Calculated properties

HSE06@PBE run on SnSi6Ge7 (C2), +0.5% biaxial strain in the (100) plane finished: computed lowest direct bandgap = 1.348 eV
WC run on Ta3Nb2C5 (C2/m) finished: electronic density of states near the Fermi level (within about 0.2 eV) = 0.344 states/eV per atom
PET-MAD-S 1.6 (machine-learned potential) run on wurtzite indium nitride (P6_3mc, #186) finished: single-crystal elastic constant C44 = 48.64 GPa, Poisson's ratio from the Hill-averaged bulk and shear moduli = 0.327, theoretical Vickers hardness (H_v, empirical model) = 8.231 GPa, polycrystalline P-wave velocity = 5.550 km/s, v_t (polycrystal) = 2.815 km/s, θ_D^el = 376.4 K [measured: Knoop hardness 1140 kgf/mm² (wurtzite), Debye temperature 660 K (298 K); InN (P63mc): C44 55 GPa (film, grazing-incidence inelastic x-ray scattering)]
SevenNet-l3i5 (machine-learned potential) run on SrNa4CS (P-6m2, #187) finished: single-crystal elastic constant C11 = 15.66 GPa, single-crystal elastic constant C12 = 60.87 GPa, single-crystal elastic constant C13 = 13.50 GPa, single-crystal elastic constant C33 = 59.53 GPa, single-crystal elastic constant C44 = -15.45 GPa
DFT-PBE run on Zn2HgCd2S5 (Cm, #8) finished: cell volume per atom = 24 Å³/atom
GFN1-xTB (tight binding) run on ScGa5N6 (R3, #146) finished: VRH shear modulus G = 42.01 GPa, Young's modulus (Voigt–Reuss–Hill average) = 110.8 GPa, single-crystal elastic constant C11 = 166.2 GPa, single-crystal elastic constant C12 = 77.42 GPa, single-crystal elastic constant C13 = 61.36 GPa, single-crystal elastic constant C33 = 187.7 GPa
DFT-r2SCAN run on ordered Cr2S1.5Se1.5 (R3, #146), ε_[0001] = -0.8%, uniaxial finished: lattice constant a = 6.123 Å, c-axis length = 17.10 Å, volumetric mass density = 4.853 g/cm^3, mean nearest-neighbor separation = 2.437 Å, shortest Se–X distance (X in the first shell) = 2.490 Å, longest center-to-vertex distance in the Se coordination polyhedron = 2.541 Å
LAK run on sodium selenate (Na2SeO4) (Fddd, #70), ε_[001] = +1.6%, uniaxial finished: computed energy band gap = 4.0 eV
DFT-PBE run on WTaGeSi3 (Amm2, #38) finished: electronic density of states near the Fermi level (within about 0.2 eV) = 0.244 states/eV per atom
DFT-PBEsol run on Ga5AlP6 (Pm), +1.5% biaxial strain in the (001) plane finished: cell volume per atom = 21 Å³/atom
DFT-PBE run on TiHfPbSrO6 (Pmmm, #47) finished: harmonic mean of the directional hole effective masses = 0.517 m₀
MACE-MPA-0+D3(BJ) (machine-learned potential) run on Zn3HgMg2S6 (P3m1, #156) finished: VRH shear modulus G = 21.96 GPa, Young's modulus (Voigt–Reuss–Hill average) = 59.33 GPa, single-crystal elastic constant C11 = 96.87 GPa, single-crystal elastic constant C12 = 54.68 GPa, single-crystal elastic constant C13 = 44.30 GPa, single-crystal elastic constant C33 = 116.9 GPa